{"formula": "alpha-CsCl", "sg": "Pm-3m", "case": "-1.5% biaxial strain in the (001) plane", "xc": "CHGNet 0.3.0 (machine-learned potential)", "volume [Å³/atom]": 37, "experiment": "unstrained CsCl (Pm-3m): volume = 35.04 Å³/atom (diffraction)"}
{"formula": "Cd6TeS3Se2", "sg": "Cm", "case": "+0.5% biaxial strain in the (001) plane", "xc": "r2SCAN", "longest distance from S to its first shell of neighbours [Å]": 2.592, "strain normal to the (001) plane [%]": -0.608}
{"formula": "CdI2-type MgBr2", "sg": "P-3m1", "xc": "SevenNet-0+D3(BJ) (machine-learned potential)", "energy of formation [eV/atom]": -1.8, "experiment": "formation enthalpy = -123.7 kcal/mol (CdI2 type, 298 K)"}
{"formula": "ScBiAl2O6", "sg": "R3", "case": "+0.8% uniaxial strain along [0001]", "xc": "PBE", "lattice constant a [Å]": 5.267, "lattice constant c [Å]": 13.47, "density [g/cm³]": 6.216, "mean distance to the nearest neighbour [Å]": 1.973, "shortest distance from Al to its first shell of neighbours [Å]": 1.886, "longest distance from Al to its first shell of neighbours [Å]": 2.010}
{"formula": "Li2TaVSe6", "sg": "R3", "xc": "PBE", "volume [Å³/atom]": 22}
{"formula": "AgO4I", "sg": "I-42m", "case": "+1.6% biaxial strain in the (001) plane", "xc": "PBE+D3(BJ)", "volume [Å³/atom]": 17, "experiment": "unstrained AgO4I (I41/a): volume = 14.51 Å³/atom (diffraction)"}
{"formula": "MnCdCu4Si2Se8", "sg": "Pm", "xc": "PET-OMat-S+D3(BJ) (machine-learned potential)", "energy of formation [eV/atom]": -0.3}
{"formula": "SnGeSb4Te8", "sg": "R-3m", "case": "at 3 GPa", "xc": "LDA", "calculated band gap [eV]": 0.0}
{"formula": "Na3As-type trisodium antimonide", "case": "at 0.5 GPa", "xc": "r2SCAN", "calculated smallest direct gap [eV]": 1.060, "experiment": "Na3Sb (α, P63/mmc) at ambient pressure: band gap = 1.1 eV"}
{"formula": "ZrIn3N4", "sg": "Pm-3m", "xc": "r2SCAN", "lowest optical phonon at the zone centre (negative if imaginary) [cm⁻¹]": 122.8}
{"formula": "W4Cu3", "sg": "Fmm2", "xc": "PET-OMat-S (machine-learned potential)", "lowest optical phonon at the zone centre (negative if imaginary) [cm⁻¹]": 22.85}
{"formula": "B2AsSb", "sg": "P-4m2", "xc": "RPBE+D3", "calculated band gap [eV]": 0.9}
{"formula": "Cd2SeTe", "sg": "P4/mmm", "case": "at 1.5 GPa", "xc": "r2SCAN", "volume [Å³/atom]": 25}
{"formula": "HfSi2GeO8", "sg": "Pm", "xc": "r²SCAN+rVV10", "lowest optical phonon at the zone centre (negative if imaginary) [cm⁻¹]": 95.05}
{"formula": "Sb2SeTe2", "sg": "R3m", "case": "-1.6% biaxial strain in the (0001) plane", "xc": "PBE+D4", "volume [Å³/atom]": 30, "experiment": "unstrained Sb2SeTe2 (R-3m): volume = 30.32 Å³/atom (302 K, diffraction)"}
{"formula": "bismuth(III) chloride (BiCl3)", "sg": "Pm-3m", "case": "-1% biaxial strain in the (001) plane", "xc": "PBE", "volume [Å³/atom]": 39, "experiment": "unstrained BiCl3 (Pna21): volume = 27.58 Å³/atom (diffraction)"}